First-principles data

epsilon-H₂Ti, pressurized to 3 GPa
functional: DFT-LDA
V/N: 6.7 Å^3/atom
experimental value: H2Ti (I4/mmm) at ambient pressure: volume = 7.25 Å³/atom (diffraction)

rock-salt ClNa
functional: DFT (PBEsol)
V/N: 22.0 Å^3/atom
experimental value: volume = 22.42 Å³/atom (295 K, diffraction)

rhombohedral CuGaSe₂ (space group R-3m)
functional: DFT (PBEsol)
V/N: 22.4 Å^3/atom
experimental value: CuGaSe2 (I-42d): volume = 21.76 Å³/atom (293 K, diffraction)

rock-salt CsF
functional: PBE+D3
V/N: 28.7 Å^3/atom
experimental value: volume = 27.11 Å³/atom (diffraction)

MgCu2-type Al₂Ca
functional: PET-OMAD-S (machine-learned potential)
V/N: 20.9 Å^3/atom
experimental value: volume = 21.49 Å³/atom (diffraction)

hexagonal C₂WZr (space group P-6m2)
functional: r2SCAN+rVV10
V/N: 11.3 Å^3/atom

KF (space group Fm-3m), +3% biaxial strain in the (001) plane
functional: PET-OMat-S (machine-learned potential)
V/N: 20.9 Å^3/atom
experimental value: unstrained KF (Fm-3m): volume = 19.11 Å³/atom (diffraction)

tetragonal ordered Sn₀.₅Si₀.₅O₂ (space group I4₁/a)
functional: rigid-ion Morse (force field)
V/N: 10.1 Å^3/atom